DFT results

* Pb2Sn2MgS5 (R3m, rhombohedral), 4 GPa: r²SCAN volume per atom 22.7 Å³ per atom
* zinc-blende gallium nitride (F-43m, cubic), -1.6% [110] uniaxial strain: GFN1-xTB (tight binding) volume per atom 12.8 Å³ per atom [observed: unstrained GaN (P63mc): volume 11.52 Å³/atom (diffraction)]
* TaSn2 (Fddd, orthorhombic): PBEsol volume per atom 21.9 Å³ per atom [observed: volume 22.04 Å³/atom (diffraction)]
* LiAg2PSe4 (I-4): PET-MAD-S 1.6 (machine-learned potential) volume per atom 24.1 Å³ per atom
* MgP4O8 (P-1): r²SCAN+D3(BJ) volume per atom 12.6 Å³ per atom
* Pb6SSe2Te3 (C2/m): LAK volume per atom 33.7 Å³ per atom
* SrMnZnSb (P4/nmm, tetragonal): PBEsol (remark: not the ground state) volume per atom 23.5 Å³ per atom
* CoCu4In7 (Cmm2, orthorhombic): r²SCAN volume per atom 19.0 Å³ per atom
* double perovskite strontium yttrium tantalate, 8 GPa: PBEsol volume per atom 13.2 Å³ per atom [observed: Sr2YTaO6 (P21/c) at ambient pressure: volume 14.04 Å³/atom (293 K, diffraction)]
* Heusler Co2MnGa (Fm-3m): r²SCAN volume per atom 11.4 Å³ per atom
* C12H8AuN5O3 (C2), +0.75% biaxial strain in the (001) plane: r²SCAN+D4+SOC volume per atom 11.4 Å³ per atom
* Sc3N (R-3c, rhombohedral), under biaxial strain of -1.5% in the (10-10) plane: SevenNet-0 (machine-learned potential) volume per atom 18.2 Å³ per atom
* HfRh2P2 (P-3m1, trigonal): r²SCAN volume per atom 15.5 Å³ per atom
* La4CoNi3O10 (P-1, triclinic): r²SCAN volume per atom 12.7 Å³ per atom
* CS14 (R-3m, rhombohedral), 4 GPa: rVV10 volume per atom 21.4 Å³ per atom [observed: CS14 (R-3m) at ambient pressure: volume 25.30 Å³/atom (diffraction)]
* YCu2Sc2Te2O4 (I4/mmm, tetragonal): r²SCAN+D3(BJ) volume per atom 16.2 Å³ per atom
* Ni3Sb4 (C2/m, monoclinic), 7.5 GPa: r²SCAN volume per atom 17.5 Å³ per atom
* C18H10Cl2O2S2 (P-1), +0.75% uniaxial strain along [100]: rVV10 volume per atom 11.0 Å³ per atom [observed: unstrained C18H10Cl2O2S2 (P-1): volume 11.20 Å³/atom (130 K, diffraction)]
* ordered In0.5Al1.5O3 (C2/m, monoclinic): TPSS volume per atom 10.9 Å³ per atom
* FeAu5Ag2 (I4/mmm): LDA volume per atom 15.8 Å³ per atom
* Mo4Ru6CoNi (Cm), +0.75% uniaxial strain along [001]: PBEsol volume per atom 13.6 Å³ per atom
* Ca4O2TeSe (Amm2, orthorhombic): MACE-MPA-0 (machine-learned potential) volume per atom 23.0 Å³ per atom
* Sr2WAgO6 (C2/m, monoclinic), +1.2% [001] uniaxial strain: r²SCAN volume per atom 13.9 Å³ per atom
* Cd2Zn2Hg2S3Se3 (P1), P1 order with 56% unlike pairs: PBEsol volume per atom 24.7 Å³ per atom
* Ta2NbMo5 (I4/mmm): optB88-vdW volume per atom 16.6 Å³ per atom
* Ga4AlP5 (I-4m2), at 1.5 GPa: PBEsol volume per atom 19.8 Å³ per atom
* DyFeCu12 (Fm-3c, cubic): PBE volume per atom 13.7 Å³ per atom
* TiCoGe (P-62m, hexagonal): PBEsol volume per atom 13.3 Å³ per atom
* CCl2F2 (Fdd2), at 2 GPa: SevenNet-l3i5+D3(BJ) (machine-learned potential) (remark: doubtful: it relaxed to a cell whose proportions differ from the given one's by over 8%) volume per atom 17.1 Å³ per atom
* Ba3SrAu2O (C2/m, monoclinic), +1% [010] uniaxial strain: PBEsol (remark: doubtful: it relaxed to a cell whose proportions differ from the given one's by over 8%) volume per atom 31.2 Å³ per atom
* ordered Hg0.25Cd0.75S0.75Te0.25 (R3m, rhombohedral): PET-MAD-S 1.6 (machine-learned potential) volume per atom 27.7 Å³ per atom
* GaIn4AsBi4 (R3m, rhombohedral): PBEsol volume per atom 34.8 Å³ per atom